| Crystal | Symmetry | Case | experimental value | Functional | Cell length a [Å] | Cell length c [Å] | Crystallographic density D_x [g/cm3] | Average nearest-neighbor distance ⟨d_NN⟩ [Å] | Shortest S–X distance (X in the first shell) [Å] | d_max from S to its first coordination shell [Å] |
|---|---|---|---|---|---|---|---|---|---|---|
| Cu2ZnSnS4 | I-4 | -0.8% biaxial strain in the (001) plane | unstrained Cu2ZnSnS4 (I-4): a = 5.425, c = 10.867 Å (powder X-ray diffraction); unstrained Cu2ZnSnS4 (kesterite, I-4): density = 4.56 g/cm³ | DFT (r2SCAN) | 5.370 | 10.93 | 4.632 | 2.317 | 2.294 | 2.434 |